First-principles data

MACE-MPA-0 (machine-learned potential) run on NiAs-type BiNi (space group P63/mmc) finished: cell volume per atom = 19.9 A^3/atom
DFT-PBEsol run on cubic perovskite strontium cobaltite (space group Pm-3m), ε_biax = -3% in the (001) plane finished: cell volume per atom = 10.5 A^3/atom [experiment: unstrained SrCoO3 (Pm-3m): volume 11.23 Å³/atom (diffraction)]
rSCAN run on GaAlO3 (space group R3m) finished: electron effective mass m* = 0.36 m_e
SevenNet-0 (machine-learned potential) run on Ga1 N2 Y1 (space group P4/mmm) finished: bulk modulus B0 = 197 GPa